Simulation summary

According to r2SCAN, a palladium atom occupying an iridium lattice site in Sc-Ir-In compound Sc$_4$Ir$_2$In [No. 166] (1 of 8 replaced) has an a of 4.672 Å, a lattice parameter c of 22.30 Å, an average distance from the dopant site to its 11 nearest neighbors of 2.999 Å and a per-atom volume change ΔV/V$_0$ of 0.674 %.
According to r2SCAN, a tantalum atom occupying a titanium lattice site (site 3 of 3) in hafnium niobium titanium carbide (HfNbTi$_3$C$_5$) [No. 160] (1 of 12 replaced) has an a of 3.138 Å, a lattice parameter c of 38.32 Å, an average distance from the dopant site to its 6 nearest neighbors of 2.206 Å and a per-atom volume change ΔV/V$_0$ of 0.458 %.
At the r²SCAN+rVV10 level, a molybdenum atom occupying a zirconium lattice site in Hf$_2$ZrS$_3$Se$_3$ [No. 146] (1 of 4 replaced) shows an a of 6.370 Å, a lattice parameter c of 18.14 Å, an average distance from the dopant site to its 6 nearest neighbors of 2.552 Å and a per-atom volume change ΔV/V$_0$ of -1.338 %.
At the r2SCAN level, CrFe2GaC [P4/mmm] shows an a of 3.795 Å and a lattice parameter c of 3.977 Å.
At the r2SCAN level, the Ca-Zn compound CaZn [No. 221] shows an a of 3.653 Å, a ρ$_{calc}$ of 3.594 g/cm3, an average distance from each atom to its closest neighbor of 3.163 Å and a smallest interatomic separation of 3.163 Å. In experiments on CaZn (CrB type, Cmcm), the density is 3.23 g/cm³ (X-ray density, X-ray diffraction).
According to PBEsol, Cu substituting for Ni (site 6 of 6) in Co5Pt3Ni6 [P3m1] (16.7% Cu) has an a of 2.579 Å, a lattice parameter c of 28.61 Å, an average distance from the dopant site to its 12 nearest neighbors of 2.629 Å and a per-atom volume change ΔV/V$_0$ of 0.494 %.
At the r²SCAN+rVV10 level, Co substituting for Sb (site 3 of 3) in hexagonal Sb2Te [P-3m1] (1 in 24) shows an a of 4.244 Å, a lattice parameter c of 17.67 Å, an average distance from the dopant site to its 3 nearest neighbors of 2.551 Å and a per-atom volume change ΔV/V$_0$ of -3.720 %.
At the PBEsol level, beta-MnO$_2$ [No. 136] shows an a of 4.371 Å and a lattice parameter c of 2.829 Å. As measured, it has a = 4.396, c = 2.871 Å (β, rutile type).
At the r2SCAN level, a barium atom occupying a potassium lattice site (site 2 of 2) in potassium indium bismuth chloride (K$_2$InBiCl$_6$) [No. 146] (1 of 8 replaced) shows an a of 7.688 Å, a lattice parameter c of 20.26 Å, an average distance from the dopant site to its 6 nearest neighbors of 3.084 Å and a per-atom volume change ΔV/V$_0$ of 1.537 %.
At the r2SCAN level, the Sr-Ag-In-Ga compound Sr$_2$Ag$_3$InGa$_4$ [No. 115] shows an a of 4.400 Å and a lattice parameter c of 11.53 Å.
According to r2SCAN, a beryllium atom occupying a copper lattice site (site 2 of 2) in Cu$_3$SbS$_4$ [No. 31] (1 of 12 replaced) has an a of 7.520 Å, a length of lattice vector b of 6.492 Å, a lattice parameter c of 6.294 Å, an average distance from the dopant site to its 4 nearest neighbors of 2.144 Å and a per-atom volume change ΔV/V$_0$ of -0.775 %.
According to r²SCAN+D3(BJ), a chlorine atom occupying a sulfur lattice site in 2H-NbS$_2$ (1 of 16 replaced) has an a of 3.331 Å, a lattice parameter c of 12.03 Å, an average distance from the dopant site to its 3 nearest neighbors of 2.584 Å and a per-atom volume change ΔV/V$_0$ of 0.613 %.
According to PBEsol, a calcium atom occupying a lanthanum lattice site in magnesium lanthanum silicide (MgLa$_2$Si$_2$) [No. 127] (1 of 12 replaced) has an a of 7.406 Å, a lattice parameter c of 4.442 Å, an average distance from the dopant site to its 15 nearest neighbors of 3.454 Å and a per-atom volume change ΔV/V$_0$ of -0.566 %.
At the r2SCAN level, As substituting for Mo (site 2 of 2) in Zn3Mo2O9 [P21/m] (1 in 4) shows an a of 7.665 Å, a length of lattice vector b of 7.017 Å, a lattice parameter c of 8.118 Å, an average distance from the dopant site to its 4 nearest neighbors of 1.694 Å and a per-atom volume change ΔV/V$_0$ of -4.669 %.
According to HSE06, B-Ta2O5 [C2/c] has an a of 12.82 Å, a length of lattice vector b of 4.874 Å, a lattice parameter c of 5.539 Å, a ρ$_{calc}$ of 8.721 g/cm3, an average distance from each atom to its closest neighbor of 1.890 Å and a conventional-cell β of 103.5 °. Experiment gives it a = 12.785, b = 4.854, c = 5.528 Å (X-ray powder diffraction, on the paper's own axes). Experiment gives Ta2O5 (rhombic) a density of 8.2 g/cm³.
According to r2SCAN, Sn substituting for Si in C40 CrSi2 [P6222] (1 in 18) has an a of 4.417 Å, a lattice parameter c of 6.380 Å, an average distance from the dopant site to its 10 nearest neighbors of 2.604 Å and a per-atom volume change ΔV/V$_0$ of 3.427 %.